DFT results

Experiment gives As (R-3m) a volume of 21.30 Å³/atom (4 K, diffraction).
Task: estimate the rVV10 result for α-arsenic.
Answer: mean atomic volume 24 Å^3/atom

Task: estimate the r2SCAN meta-GGA result for AuNi2InSn4 (P-3m1).
Answer: ρ 9.075 g/cm³, nearest-neighbor distance averaged over all atoms 2.642 Å, cell parameter a 4.239 Å, lattice constant c 10.63 Å and average of the 8 shortest interatomic distances from the Ni site 2.653 Å

Task: estimate the DFT (PBEsol) result for PdGa2F5 (P4/mmm).
Answer: mean atomic volume 17 Å^3/atom

Task: estimate the SevenNet-l3i5 (machine-learned potential) result for BaSr4La4 (I4/mmm).
Answer: C44 7.11 GPa, ν (Hill average) 0.402, longitudinal sound velocity vl (polycrystalline) 2.505 km s⁻¹, shear sound speed (polycrystalline) 1.013 km s⁻¹ and Debye temperature from elastic constants 95.45 K

Q: What does DFT (PBEsol) give for CrAuSe4 (P2/m) (spins 120° spiral)?
A: The net magnetic moment μ is 0.0 μB/atom.

Task: estimate the r2SCAN meta-GGA result for Cs2Se5 (C2/m).
Answer: first-shell ⟨d⟩ at the Se site 2.860 Å

Q: What does r2SCAN meta-GGA give for FrRb2Ag3Sb2 (R-3m) (remark: without LO-TO splitting)?
A: The highest Γ-point phonon frequency is 196 cm^-1.

Task: estimate the HSE06 hybrid DFT result for NaAlSe2 (I-42d) (-1.6% uniaxial strain along [110]).
Answer: calculated direct band gap 3.725 eV, direction-averaged hole mass mh (harmonic mean) 0.621 mₑ, energy difference ΔE with respect to the unstrained lattice 0.425 meV per atom and σ (uniaxial, tension positive) -0.324 GPa

Q: What does r2SCAN meta-GGA give for NbCu3Al (Cmcm) (+1.5% uniaxial strain along [001], other dimensions held)?
A: The DOS within ~0.2 eV of EF is 0.448 states/eV per atom, the energy difference ΔE with respect to the unstrained lattice is 2.510 meV per atom and the σ (uniaxial, tension positive) is 3.879 GPa.

Task: estimate the HSE06 hybrid DFT result for Ba5Sb2OTe (P4/mmm).
Answer: mean atomic volume 38 Å^3/atom

Q: What does r2SCAN meta-GGA give for Zr3Cr2C2N3 (R3m)?
A: The net magnetic moment μ is 0.5 μB/atom.

Task: estimate the r2SCAN meta-GGA result for SnIn2Se2Te2 (I-4m2).
Answer: mean atomic volume 29 Å^3/atom

Q: What does DFT (PBEsol) give for Li14P2N6O3 (P-3) (+2.4% biaxial strain in the (0001) plane)?
A: The energy difference ΔE with respect to the unstrained lattice is 5.251 meV per atom and the mean in-plane stress σ∥ (positive = tensile) is 4.224 GPa.

Task: estimate the DFT (PBEsol) result for Mg3Cu2Zn2P4 (P-3m1) (-0.8% uniaxial strain along [11-20]).
Answer: DOS within ~0.4 eV of EF 0.077 states/eV per atom, energy difference ΔE with respect to the unstrained lattice 0.464 meV per atom and σ (uniaxial, tension positive) -1.056 GPa

Q: What does HSE06 hybrid DFT give for HgCdZnSe3 (Imm2)?
A: The calculated direct band gap is 1.094 eV.

Task: estimate the DFT (PBEsol) result for ordered Tl2S2.5Te0.5 (I4/m).
Answer: mean atomic volume 24 Å^3/atom